Calculated properties

r²SCAN+D4 predicts that AgNCO (Cmcm) ((010) plane strained biaxially by +0.8%) has a theoretical smallest direct gap of 2.626 eV. DFT (PBEsol) predicts that lithium tetrafluoroaurate (I4/mcm) has a theoretical smallest direct gap of 1.913 eV. DFT (PBEsol) gives AlGaB2N4 (R3m) ((0001) plane strained biaxially by -1%) a theoretical smallest direct gap of 3.392 eV. HSE06 hybrid DFT gives TiLaAgO4 (P4/nmm) a theoretical smallest direct gap of 2.724 eV. revPBE0 predicts that InAl2N3 (Imm2) (+3.6% biaxial strain in the (001) plane) has a theoretical smallest direct gap of 3.665 eV. optB88-vdW gives Ta2Ba2O7 (Imma) (shear strain of +3.6% between the [001] and [010] directions) a theoretical smallest direct gap of 3.208 eV. HSE06 hybrid DFT predicts that InGa2Al3As6 (Pmm2) has a theoretical smallest direct gap of 1.655 eV. GW (G0W0 from r²SCAN) predicts that SnSrP2O8 (C2/m) has a theoretical smallest direct gap of 7.085 eV. HSE06 hybrid DFT predicts that Al4C2SSe (I-4) has a theoretical smallest direct gap of 2.299 eV. r2SCAN meta-GGA gives Sn2BaTl2Te4 (C2/m) (-1.5% uniaxial strain parallel to [010]) a theoretical smallest direct gap of 0.981 eV. MVS predicts that TlLuK2I6 (R3) has a theoretical smallest direct gap of 3.924 eV. DFT (PBEsol) predicts that PbZr3Ba4O12 (Im-3m) (+0.8% uniaxial strain parallel to [111]) has a theoretical smallest direct gap of 2.390 eV. HSE06 hybrid DFT predicts that ZrSeTe (C2/m) (remark: doubtful) has a theoretical smallest direct gap of 0.444 eV. DD-PBE0+SOC gives Ga3Al2BP6 (Pmm2) a theoretical smallest direct gap of 1.404 eV. rVV10 gives Sc2H2ClBr3 (P3m1) a theoretical smallest direct gap of 2.605 eV. HSE06 hybrid DFT predicts that NaLi2ScP2 (P-3m1) has a theoretical smallest direct gap of 1.834 eV. evGW0@PBEsol gives AlZn3ScO6 (R3m) a theoretical smallest direct gap of 4.299 eV. DD-RSH-CAM gives Pt2HfS6 (R-3) a theoretical smallest direct gap of 2.371 eV. SCAN+rVV10 predicts that Ga4PAs3 (Amm2) has a theoretical smallest direct gap of 1.052 eV. As measured, Ga4PAs3 (alloy, F-43m) has a band gap of 1.72 eV (film, photoluminescence). DFT-LDA predicts that Freon 13 (Cmc21) has a theoretical smallest direct gap of 6.630 eV. N12-SX gives ZnPtC4N4 (P42/mcm) a theoretical smallest direct gap of 5.385 eV. HSE06 hybrid DFT gives Sn3Mg4GeSb8 (P1) a theoretical smallest direct gap of 0.975 eV. AM05 gives Ga2AlSb3 (C2221) a theoretical smallest direct gap of 0.427 eV. HISS+SOC predicts that TiCa6S8 (Fm-3m) has a theoretical smallest direct gap of 2.996 eV.